We ran r²SCAN+U on PuMnBa₂O₆ (Fm-3m) and found that its electrons per atom (filled shells, Pu 5f) is 4.8, its band centre from the valence band top (filled shells, Pu 5f) is -1.66 eV, its electrons per atom (filled shells, O 2p) is 5.0 and its band centre from the valence band top (filled shells, O 2p) is -2.80 eV. We ran r²SCAN+rVV10 on ThHgCl₆ (R-3) and found that its formation energy is -1.9 eV/atom. We ran DFT-r2SCAN on TaY₃N₄ (Cmmm) and found that its plasma frequency is 5.03 eV, its rms Fermi velocity is 7.67 ×10⁵ m/s, its resistivity times mean free path is 15.6 ×10⁻¹⁶ Ω m², its lowest plasma frequency is 4.74 eV, its highest plasma frequency is 5.39 eV and its resistivity times mean free path along best axis is 14.2 ×10⁻¹⁶ Ω m². When HfCs₂Se₃ (Cmcm) is calculated with r²SCAN+rVV10, the electron mass (along c) is 0.23 m_e, the electron mass (along a) is 2.6 m_e and the electron mass (along b) is 11 m_e. When AlPdIrSc (F-43m) is calculated with DFT-r2SCAN, the interband ε2 (3 eV) is 10 and the interband ε2 (5 eV) is 12. We ran DFT-r2SCAN on L21 GaMnCo₂ and found that its net magnetic moment is 1.1 μB/atom. In the lab, it shows a net moment of 1.02 μB/atom (at 5 K, by SQUID magnetometry, on a single crystal). When ordered Ba₀.₅Sr₀.₅Rh₂Sn (P-6m2) is calculated with DFT-r2SCAN, the states at the Fermi level per eV per atom of its element (Ba 5d) is 0.16, the states at the Fermi level per eV per atom of its element (Sr 4d) is 0.13, the states at the Fermi level per eV per atom of its element (Rh 4d) is 0.78, the states at the Fermi level per eV per atom of its element (Sn 5s) is 0.031 and the states at the Fermi level per eV per atom of its element (Sn 5p) is 0.49. When Pd5Cu (Cmmm) is calculated with DFT-r2SCAN, the magnetisation is 0.094 T and the spin polarisation at Fermi level is -6 %. We ran DFT-r2SCAN on SrIrPdGaSn (P4/nmm) and found that its states at the Fermi level per eV per atom of its element (Sr 4d) is 0.39, its states at the Fermi level per eV per atom of its element (Ir 5d) is 0.55, its states at the Fermi level per eV per atom of its element (Pd 4d) is 0.28, its states at the Fermi level per eV per atom of its element (Ga 4s) is 0.072, its states at the Fermi level per eV per atom of its element (Ga 4p) is 0.46 and its states at the Fermi level per eV per atom of its element (Sn 5s) is 0.045. When VLiCs₂S₄ (Fddd) is calculated with r²SCAN+rVV10, the bulk modulus is 18 GPa. When LaPt3Sb (I4mm) is calculated with DFT-r2SCAN, the colour CIELAB (L*) is 76, the colour CIELAB (a*) is -6, the colour CIELAB (b*) is 3 and the colour CIELAB (C*) is 6. We ran DFT-r2SCAN on La2NiSi2 (C2/m) and found that its interband ε2 (3 eV) is 13 and its interband ε2 (5 eV) is 9.3.